{"compound": "ordered GeS0.5Se0.25Te0.25", "space_group": "Cm", "system": "+1.5% uniaxial strain parallel to [001]", "method": "HSE06@PBE", "calculated E_gap [eV]": 0.5}
{"compound": "ordered Zr0.5Ti0.5O2", "space_group": "I-4m2", "method": "MACE-MPA-0 (machine-learned potential)", "atomic volume [Å^3/atom]": 13}
{"compound": "NaLaZr2O6", "space_group": "I-42m", "method": "PBEsol", "atomic volume [Å^3/atom]": 13}
{"compound": "ordered Mg0.6Zn0.4O", "space_group": "R-3m", "method": "HSE06", "calculated lowest direct band-gap energy E_dir [eV]": 3.995}
{"compound": "L12 Pt3Zn", "method": "PBEsol", "enthalpy of formation [eV per atom]": -0.3}
{"compound": "AgO3V", "space_group": "Fd-3m", "system": "in the unit cell of AgTaO3", "method": "r2SCAN", "hole conductivity effective mass (directional harmonic mean) [m0]": 0.877}
{"compound": "AgInI2", "space_group": "I4/mcm", "method": "PBEsol", "atomic volume [Å^3/atom]": 31}
{"compound": "δ-NV", "system": "in the unit cell of TiN", "method": "r2SCAN", "total magnetic moment per atom [μB per atom]": 0.7}
{"compound": "Hf2Ge", "space_group": "I4/mcm", "system": "+3% biaxial strain in the (100) plane, other dimensions held", "method": "r2SCAN", "near-Fermi-level density of states (DOS, window half-width ≈ 0.2 eV) [states/eV per atom]": 0.368, "⟨σ∥⟩ (tension positive) [GPa]": 9.128}
{"compound": "Ge2Sc2Te5", "space_group": "P-3m1", "system": "+0.75% uniaxial strain along [0001]", "method": "rev-vdW-DF2", "strain-induced change in total energy [meV per atom]": 0.189, "uniaxial stress (+ tensile, − compressive) [GPa]": 0.319}
{"compound": "ordered Sn0.25Ge0.75Br2", "space_group": "P-6m2", "system": "(0001) plane strained biaxially by -3%", "method": "rev-vdW-DF2", "unit cell dimension a [angstrom]": 3.805, "unit cell dimension c [angstrom]": 29.73, "crystal density [g/cm³]": 4.346, "mean nearest-neighbour distance [angstrom]": 2.875, "shortest center-to-vertex distance in the Sn coordination polyhedron [angstrom]": 2.975, "distance from tin to the furthest atom in its first coordination sphere [angstrom]": 2.975}
{"compound": "zinc-blende SiGe", "space_group": "F-43m", "system": "-1.2% biaxial strain in the (110) plane", "method": "Tersoff (force field)", "lowest ω_opt(Γ) (< 0 if imaginary) [cm-1]": 450.4}
{"compound": "NSiWZr", "space_group": "R3m", "method": "LDA", "near-Fermi-level density of states (DOS, window half-width ≈ 0.2 eV) [states/eV per atom]": 0.613, "average vF [10⁵ m/s]": 3.559}
{"compound": "monoclinic HNaO", "system": "(010) plane strained biaxially by +1.5%", "method": "PBEsol", "remark": "without LO-TO splitting", "highest-frequency Γ mode without LO–TO splitting [cm-1]": 3673}
{"compound": "L21 GeNi2Zn", "system": "at a pressure of 1.5 GPa", "method": "PBEsol", "lowest ω_opt(Γ) (< 0 if imaginary) [cm-1]": 153.7}
{"compound": "S2Se2SnZr", "system": "two-dimensional (2D) nanosheet", "method": "PET-MAD-S 1.6 (machine-learned potential)", "enthalpy of formation [eV per atom]": -1.0}
{"compound": "trigonal Se", "space_group": "P3221", "system": "-3.6% biaxial strain in the (10-10) plane", "method": "PBE+D3(BJ)", "remark": "doubtful", "relative permittivity εr (electronic contribution, averaged over directions)": 19.82, "observed": "unstrained Se (P3121): electronic permittivity 10.6 (along c, crystalline, infrared)"}
{"compound": "GaAl3As4", "space_group": "Amm2", "system": "-3% uniaxial strain along [100]", "method": "HSE06@PBE", "calculated lowest direct band-gap energy E_dir [eV]": 1.795, "observed": "unstrained Ga0.25Al0.75As (alloy, F-43m): smallest direct gap 2.42 eV (300 K, Schottky barrier photoresponse)"}
{"compound": "fcc Pt", "method": "LAK", "near-Fermi-level density of states (DOS, window half-width ≈ 0.2 eV) [states/eV per atom]": 1.873, "average vF [10⁵ m/s]": 3.996, "GH [GPa]": 31.94, "Hill Young's modulus EH [GPa]": 91.13, "elastic stiffness constant C11 [GPa]": 246.4, "elastic stiffness constant C12 [GPa]": 188.2, "observed": "shear modulus 64 GPa (approximate, sample dependent), Young's modulus 173 GPa (fcc), C11 346.7 GPa (fcc, 298 K), C12 251 GPa (cubic, single crystal, 298 K)"}
{"compound": "Si8W3Zr", "space_group": "Amm2", "method": "MS2", "near-Fermi-level density of states (DOS, window half-width ≈ 0.4 eV) [states/eV per atom]": 0.421}
{"compound": "ordered Cd0.5Hg0.5Se", "space_group": "P-4m2", "system": "+1% biaxial (001) strain at constant perpendicular cell length", "method": "PBEsol0", "calculated E_gap [eV]": 0.3}
{"compound": "TiV2", "space_group": "Fd-3m", "method": "r2SCAN", "atomic volume [Å^3/atom]": 15}
{"compound": "CsF9Ni3Rb2", "space_group": "R-3m", "method": "PBE+U", "largest atomic spin magnetic moment [μB]": 1.830}
{"compound": "ordered CdSn0.5Ge0.5O3", "space_group": "R3", "method": "HSE06", "calculated E_gap [eV]": 2.6}
{"compound": "Ge3Ir3PdSi", "space_group": "Pm", "system": "in the unit cell of PdNi3SiGe3", "method": "PBEsol", "mean nearest-neighbour distance [angstrom]": 2.387, "mean bond length between the Ir site and its 10 nearest neighbours [angstrom]": 2.579}
{"compound": "ordered Ta0.5Nb0.5C", "space_group": "P-6m2", "system": "(10-10) plane strained biaxially by -1.2%", "method": "PBE", "near-Fermi-level density of states (DOS, window half-width ≈ 0.2 eV) [states/eV per atom]": 0.214, "strain-induced change in total energy [meV per atom]": 7.711, "⟨σ∥⟩ (tension positive) [GPa]": -8.421}
{"compound": "WTeMo2O12", "space_group": "P4", "method": "PBEsol", "remark": "doubtful", "hole conductivity effective mass (directional harmonic mean) [m0]": 1.818}
{"compound": "ordered BaZr0.5Ti0.5O3", "space_group": "P4mm", "method": "PBE", "calculated E_gap [eV]": 2.4, "observed": "BaZr0.5Ti0.5O3 (alloy, Pm-3m): band gap 3.3 eV (diffuse reflectance)"}
{"compound": "Al2TaTi", "space_group": "Pmmm", "method": "SevenNet-l3i5 (machine-learned potential)", "compression modulus [GPa]": 135}
{"compound": "IrY", "space_group": "Pm-3m", "system": "in the unit cell of LuIr", "method": "HSE06", "calculated E_gap [eV]": 0.0}
{"compound": "AlCNbTi", "space_group": "P63mc", "method": "PBEsol", "near-Fermi-level density of states (DOS, window half-width ≈ 0.4 eV) [states/eV per atom]": 0.349, "total-energy difference E − E(ordered P-3m1) [meV per atom]": -23.64}
{"compound": "In3P2As", "space_group": "P3m1", "method": "AM05", "calculated lowest direct band-gap energy E_dir [eV]": 0.194}